DFT results

| formula | symmetry | case | expt. | theory | remark | result |
|---|---|---|---|---|---|---|
| Ba$_4$PbSeI$_2$ | P2/m | chlorine substituting for iodine (ClI) (site 1 of 2), 1/8 substitution | - | PBEsol | - | calculated ε(lowest unoccupied) − ε(highest occupied) 0.000 eV |
| Co-Pt-Al compound CoPt$_2$Al$_4$ | R$\bar{3}$m | (10$\bar{1}$1) surface, 10.7 Å slab | - | HSE06 | - | calculated bandgap 0.0 eV |
| monoclinic wolframite scandium niobate(010) surface | - | 17.0 Å slab | - | PBEsol | - | E$_{vac}$ − E$_{CBM}$ 3.4 eV |
| In2CrMnO6 | P1 | neutral O vacancy (site 1 of 6), 30-atom cell, from the pure elements | - | PBEsol | - | formation energy 4.0 eV |
| ordered PbSe$_{0.5}$Te$_{0.5}$(101) surface | I4$_1$/amd | 11.2 Å slab | bulk PbSe0.5Te0.5 (alloy, Fm-3m): band gap = 0.3 eV (300 K, optical gap) | HISS | - | calculated direct band gap 1.354 eV |
| LaRu2Sb2 | Cmme | Pt substituting for Ru (5-fold site), 1 in 12 | - | HSE06 | - | average DOS within approximately ±0.4 eV of the Fermi level 0.414 states/eV per atom |
| lead cadmium tin selenide Pb$_2$Cd$_2$SnSe$_5$ | C2/m | neutral tin antisite on the selenium site (SnSe) (next to 6 Pb), 30-atom simulation cell | - | r²SCAN+rVV10 | doubtful: the moment doesn't fit the electron count, so bands are partly filled on this k-mesh | net magnetic moment of the simulation cell (spin only) 0.877 μB; maximum site-projected spin moment 0.084 μB |
| Ir-Cu-Al compound IrCu$_2$Al$_9$ | P4/mmm | zinc substituting for aluminum (ZnAl) (site 4 of 4), 1/36 substitution | - | HSE06 | - | average DOS within approximately ±0.4 eV of the Fermi level 0.269 states/eV per atom |
| In-Ga-Sn compound In$_5$Ga$_2$Sn$_4$ | C2/m | germanium substituting for tin (GeSn) (8-fold site), 1/12 substitution | - | r2SCAN | - | average DOS within approximately ±0.4 eV of the Fermi level 0.442 states/eV per atom |
| Sc-Co-Cu compound Sc$_4$CoCu$_3$ | P4/mmm | (110) surface, 8.9 Å slab | - | HISS | doubtful: it includes the strain energy of another functional's geometry | γ$_{surf}$ 1.5 J/m^2 |
| Zn$_2$OS | I$\bar{4}$2d | - | - | WC | - | reciprocal of the direction-averaged inverse hole effective mass 0.436 mₑ |
| La-Y-Pd compound LaYPd$_2$ | P4/mmm | - | - | HSE06 | - | average DOS within approximately ±0.4 eV of the Fermi level 0.630 states/eV per atom |
| Ga$_2$SeTe$_2$(010) surface | Cc | 10.5 Å slab | bulk Ga2SeTe2 (defect zincblende with ordered vacancy planes, F-43m): band gap = 1.22 eV (optical transmission and reflectance) | HISS | - | calculated direct band gap 1.661 eV |
| indium gallium arsenide InGa$_6$As$_7$ | Imm2 | germanium substituting for gallium (GeGa) (site 2 of 3), 1/12 substitution | - | PET-OMat-S (machine-learned potential) | - | substitutional energy 1.0 eV |
| Zr$_3$Se$_2$Te$_4$ | P$\bar{3}$m1 | arsenic substituting for selenium (AsSe), 1/8 substitution | - | HSE06+D3(BJ) | - | substitutional energy 1.7 eV |
| silver lead bromide Ag$_2$PbBr$_4$ | C2/m | - | - | r2SCAN | - | shortest interatomic contact 2.633 Å |
| Ni7In3 | C2/m | - | - | PET-OMat-S (machine-learned potential) | - | VRH shear modulus G 53.42 GPa; E$_{VRH}$ 142.8 GPa; Poisson's ratio (Voigt–Reuss–Hill average) 0.336; polycrystalline longitudinal sound velocity 4.830 km/s; polycrystalline transverse sound velocity 2.400 km/s; Debye temperature from elastic constants 336.5 K |
| ordered Hf$_{0.75}$Ti$_{0.25}$N | C2/m | oxygen substituting for nitrogen (ON) (site 1 of 5), 1/24 substitution | - | r2SCAN | - | substitutional energy -1.2 eV |
| fluorite-type AuIn$_2$(311) surface | - | 11.8 Å slab | - | r2SCAN | - | average DOS within approximately ±0.2 eV of the Fermi level 0.439 states/eV per atom |
| scandium silver telluride Sc$_6$AgTe$_2$ | P$\bar{6}$2m | (10$\bar{1}$0) surface, 20.2 Å slab | - | rev-vdW-DF2 | doubtful: it includes the strain energy of another functional's geometry | γ$_{surf}$ 1.1 J/m^2 |
| Pt3Cu5 | Cmmm | - | - | EV93 | - | average DOS within approximately ±0.4 eV of the Fermi level 0.692 states/eV per atom |
| V4Al5 | I4/mmm | - | - | PET-OMat-S (machine-learned potential) | - | incompressibility 129 GPa |
| nickel zinc arsenide Ni$_5$Zn$_2$As | I4/mmm | (100) surface, 5.4 Å slab | - | r2SCAN | - | average DOS within approximately ±0.2 eV of the Fermi level 0.887 states/eV per atom |
| lithium niobate-type magnesium titanate | - | zinc substituting for magnesium (ZnMg), 1/8 substitution | - | TM | doubtful: it includes the strain energy of another functional's geometry | substitutional energy 3.0 eV |
| PdPtNi2Ge2 | P4mm | Si substituting for Ge (next to 4 Ni, 1 Pd and 4 Pt), 1 in 8 | - | TM | - | average DOS within approximately ±0.4 eV of the Fermi level 0.239 states/eV per atom |
| Hg$_3$Se$_2$Te | Pmm2 | indium substituting for mercury (InHg) (site 4 of 4), 1/12 substitution | - | AM05 | doubtful: it includes the strain energy of another functional's geometry | substitutional energy -0.4 eV |
| strontium cadmium nickel oxide SrCdNi$_6$O$_8$ | Pm$\bar{3}$ | - | - | PBEsol | - | formation enthalpy -1.1 eV per atom |
| Ni-Au-In compound Ni$_4$Au$_3$In$_2$ | C2/m | - | - | r2SCAN | - | V/N 15 Å³ per atom |
| indium aluminum antimonide InAl$_2$Sb$_3$ | C2 | (100) surface, 13.3 Å slab | - | HSE12 | - | calculated bandgap 1.5 eV |
| Sr-Ca-Ag-Bi compound SrCaAgBi | F$\bar{4}$3m | neutral bismuth antisite on the strontium site (BiSr), 32-atom simulation cell | - | PBEsol | doubtful: the moment doesn't fit the electron count, so bands are partly filled on this k-mesh | net magnetic moment of the simulation cell (spin only) 0.601 μB; maximum site-projected spin moment 0.097 μB |
| tungsten dioxide | Fm$\bar{3}$m | - | - | LDA | - | average DOS within approximately ±0.4 eV of the Fermi level 1.240 states/eV per atom |
| Nb-Ru-In compound Nb$_2$Ru$_3$In | P4/mmm | (110) surface, 9.0 Å slab | - | r2SCAN | - | mean distance to the closest neighbouring atom 2.617 Å; film thickness measured between the outermost atomic centers 7.566 Å; shortest interatomic contact 2.505 Å |